Formula	Symmetry	measured	Theory	Result
Na4Ba3N	P63/m	-	HSE	calculated band gap 0.00 eV
KLaSiS₄	P2₁/m	KLaSiS4 (monoclinic): density 3.127 g/cm³ (single crystal, from X-ray cell)	GGA-PBE	density 2.96 g/cm³; energy above competing phases -48 meV/atom; cohesive energy 4.62 eV/atom
Mg₃Pd₄Pt₂Cu₃	P-4m2	-	r²SCAN	formation energy -0.50 eV/atom
Li₂ZrBr₆	Fddd	-	r²SCAN	volume 28.3 Å³/atom
GdMnO3	Pnma	-	a Pourbaix diagram (r2SCAN+U, with tabulated energies of ions and oxides)	largest share of its atoms other than O and H that dissolve or leave as gas at pH 0 from 1.23 to 1.8 V 100 %; volume of the solids with oxygen that it turns into where it is least stable at pH 0 from 1.23 to 1.8 V, over its own 0.0; largest driving force to decompose in water at pH 0 from 1.23 to 1.8 V 0.61 eV per atom
LiMnNiSi	P-3m1	-	r²SCAN	magnetic moment 0.96 μB/atom
BaFe₂S₃	Amm2	BaFe2S3 (Cmcm): volume 21.70 Å³/atom (diffraction)	r2SCAN+rVV10	volume 21.9 Å³/atom
TmTaO4	P2/c	-	HSE	formation energy -3.42 eV/atom
SrIBr	Pnma	-	r²SCAN	volume 33.9 Å³/atom
KSrTiOsO6	F-43m	-	r²SCAN	volume 11.9 Å³/atom
Li₃MgPd₄Bi₂	R3m	-	r²SCAN	calculated band gap 0.00 eV
Li2CrCl4	C2/c	-	r2SCAN+U	formation energy -1.76 eV/atom
ScAsO₄	Cmcm	-	r²SCAN	formation energy -2.40 eV/atom
Li₅BiO₄	P-1	-	r²SCAN	density 4.71 g/cm³; energy above competing phases 32 meV/atom; cohesive energy 3.97 eV/atom
Li₃TlHg₂Te₄	R3m	-	r²SCAN	formation energy -0.67 eV/atom
CuScS₂	P3m1	-	DD-r2SCANH with spin-orbit coupling	excess of the least direct gap over the band gap by DD-r2SCANH 0.70 eV